DFT-r2SCAN run on Ca2Pt3Sn5 [Pnma] finished: volume = 22.0 Å³ per atom
r2SCAN+rVV10 run on lead(II) formate [P212121] finished: volume = 11.4 Å³ per atom; vs expt.: volume = 11.78 Å³/atom (297 K, diffraction)
HSE06+D3 run on Li2CdSiTe4 [I-42m] finished: volume = 28.2 Å³ per atom
DFT-r2SCAN run on Ho2Rh3In [R-3m] finished: volume = 18.8 Å³ per atom
DFT-r2SCAN run on Cu2HgS3 [Imm2] finished: volume = 19.8 Å³ per atom
DFT-r2SCAN run on Ge4Se3S [Pmn21] finished: volume = 23.1 Å³ per atom
r2SCAN+U+rVV10 run on Ca2Mn3O8 [C2/m] finished: volume = 11.4 Å³ per atom; vs expt.: volume = 11.53 Å³/atom (diffraction)
DFT-r2SCAN run on AgBi3Ta12O36 [P1] finished: volume = 12.9 Å³ per atom
DFT-r2SCAN run on YPdAg2 [Pmmn] finished: volume = 19.0 Å³ per atom
DFT-r2SCAN run on Ca2Pt2Sb [C2/c] finished: volume = 22.3 Å³ per atom
r2SCAN+rVV10 run on bismuth antimonate [P21/c] finished: volume = 14.1 Å³ per atom; vs expt.: BiSbO4 (C2/c): volume = 12.86 Å³/atom (293 K, diffraction)
r2SCAN+rVV10 run on Cu2ZnSnTe3S [Cm] finished: volume = 25.8 Å³ per atom
DFT-r2SCAN run on Sc2Zr3N4 [P-3m1] finished: volume = 13.4 Å³ per atom
r2SCAN+U+rVV10 run on distorted infinite-layer CaFeO2 finished: volume = 12.6 Å³ per atom; vs expt.: CaFeO2 (P4/mmm): volume = 12.69 Å³/atom (diffraction)
r2SCANh run on LiAg7Hf4(PO4)8 [P1] finished: volume = 14.0 Å³ per atom
r2SCAN+rVV10 run on α-BaCu2S2 finished: volume = 18.9 Å³ per atom; vs expt.: volume = 19.67 Å³/atom (diffraction)
DFT-r2SCAN run on zircon thorium orthogermanate finished: volume = 14.4 Å³ per atom; vs expt.: volume = 14.24 Å³/atom (diffraction)
DFT-r2SCAN run on MgPd3Ga2 [P-3m1] finished: volume = 14.8 Å³ per atom
DFT-HSE06 run on Tl2ZrGe3O9 [P63/m] finished: volume = 15.9 Å³ per atom
DFT-r2SCAN run on Rh2Be2Zn [I4/mmm] finished: volume = 11.2 Å³ per atom
DFT-r2SCAN run on Sr3CaO4 [Cmmm] finished: volume = 16.3 Å³ per atom
r2SCAN+rVV10 run on Sc5As4Se [Immm] finished: volume = 20.3 Å³ per atom
r2SCAN+rVV10 run on Cu6MnWSe8 [P-4m2] finished: volume = 21.2 Å³ per atom
DFT-r2SCAN run on Pm15AsSe8O48 [P1] finished: volume = 13.0 Å³ per atom